First-principles data

With rev-vdW-DF2, we obtain for alpha-titanium(III) chloride a mean atomic volume of 22.3 Å³/atom. In the lab, it shows a volume of 24.04 Å³/atom (diffraction).
Calculations on Bi4CuCdS8 (C2/m, no. 12) with MACE-MPA-0 (machine-learned potential) yield a mean atomic volume of 24.5 Å³/atom.
Calculations on SnV (I4/mmm, no. 139) with DFT-r2SCAN yield a mean atomic volume of 19.0 Å³/atom.
Calculations on GaIn3BNP4 (Cm, no. 8) with PET-MAD-S 1.6 (machine-learned potential) yield a mean atomic volume of 19.1 Å³/atom.
With MACE-MPA-0 (machine-learned potential), we obtain for TaNb2Mo7W (Cm) a mean atomic volume of 16.4 Å³/atom.
Calculations on Pd2IrCo3Y8 (Pm, no. 6) with HISS yield a mean atomic volume of 21.9 Å³/atom.
Calculations on PbHgMgGeAs4 (C2, no. 5) with PET-OMat-S (machine-learned potential) yield a mean atomic volume of 28.4 Å³/atom.
Calculations on Zn2CuBa (R-3m, no. 166) with WC yield a mean atomic volume of 22.6 Å³/atom.
With SevenNet-0 (machine-learned potential), we obtain for Rh2MnZr (Fm-3m, no. 225) a mean atomic volume of 16.2 Å³/atom.
Calculations on Hf3ScC2S2 (P3m1, no. 156) with DFT-r2SCAN yield a mean atomic volume of 15.0 Å³/atom.
With PET-OMAD-S (machine-learned potential), we obtain for Hg2Mg2SSe3 (Cm) a mean atomic volume of 26.6 Å³/atom.
Calculations on Rh3NiAl2 (P4/mmm) with DFT-PBEsol yield a mean atomic volume of 12.8 Å³/atom.
Calculations on yttrium orthotantalate (Pmn2_1, no. 31) with MACE-MPA-0 (machine-learned potential) yield a mean atomic volume of 13.0 Å³/atom. Experiment gives YTaO4 (P2/c) a volume of 12.21 Å³/atom (diffraction).
Calculations on Sn4Cu3Au (P-3m1, no. 164) with DFT-r2SCAN yield a mean atomic volume of 19.6 Å³/atom.
With PET-OMAD-S+D3(BJ) (machine-learned potential), we obtain for CaKBrI2 (P2_1/m, no. 11) (remark: doubtful: it relaxed to a cell whose proportions differ from the given one's by over 8%) a mean atomic volume of 35.8 Å³/atom.
With DFT-HSE06, we obtain for GaAl3Ag4Te8 (P1, no. 1) a mean atomic volume of 30.5 Å³/atom.
Calculations on LuCl2Br (C2/m, no. 12) with optB88-vdW yield a mean atomic volume of 28.8 Å³/atom.
Calculations on IrTiY2Si2 (P-4m2, no. 115) with SevenNet-0 (machine-learned potential) yield a mean atomic volume of 19.5 Å³/atom.
With DFT-r2SCAN, we obtain for In4Cu5Ni3 (P-3m1, no. 164) a mean atomic volume of 14.2 Å³/atom.
With HSE06+D3, we obtain for selenium(IV) oxide (Pmc2_1, no. 26) a mean atomic volume of 14.8 Å³/atom. In experiments on SeO2 (P42/mbc), the volume is 14.75 Å³/atom (286 K, diffraction).
Calculations on Sn4Ni2Co (C2/m, no. 12) with DFT-r2SCAN yield a mean atomic volume of 17.6 Å³/atom.
With MACE-MPA-0 (machine-learned potential), we obtain for Sc2FeSiGe (Imm2, no. 44) a mean atomic volume of 16.7 Å³/atom.
With DFT-PBEsol, we obtain for HfGe (Cmcm, no. 63) a mean atomic volume of 17.8 Å³/atom.
With PET-MAD-S 1.6 (machine-learned potential), we obtain for Au4Pd4Hf (I4/mmm, no. 139) a mean atomic volume of 16.6 Å³/atom.
With PET-OMat-S (machine-learned potential), we obtain for V2Nb2C3 (C2/m, no. 12) a mean atomic volume of 11.6 Å³/atom.
Calculations on InGa4Al (C2/m) with DFT-PBEsol yield a mean atomic volume of 19.4 Å³/atom.
With r2SCAN+rVV10, we obtain for CdTl2GeSe4 (I-42m, no. 121) a mean atomic volume of 27.1 Å³/atom.
Calculations on ordered Ir2Te2.25S0.75 (P1, no. 1) with DFT-PBEsol yield a mean atomic volume of 20.7 Å³/atom.
With DFT-PBEsol, we obtain for CuMo5Nb6 (Immm, no. 71) a mean atomic volume of 16.1 Å³/atom.
With OFR2, we obtain for Ba4SbTe2Br (I4/mmm, no. 139) a mean atomic volume of 41.3 Å³/atom.
Calculations on ZnPbTe2 (P3m1, no. 156) with HSE06+D3 yield a mean atomic volume of 35.1 Å³/atom.
Calculations on Zr4S7Se (Cm) with DFT (LDA) yield a mean atomic volume of 21.3 Å³/atom.